Computed values

Within PET-MAD-S 1.6 (machine-learned potential), cubic perovskite RbZnF3 (space group Pm-3m) is found to have a volume of 13.8 Å³/atom. Experimentally, RbZnF3 (P63/mmc) has a volume of 14.50 Å³/atom (diffraction).
Within DFT-LDA, Cu2BrI (space group P3m1) is found to have a volume of 23.8 Å³/atom.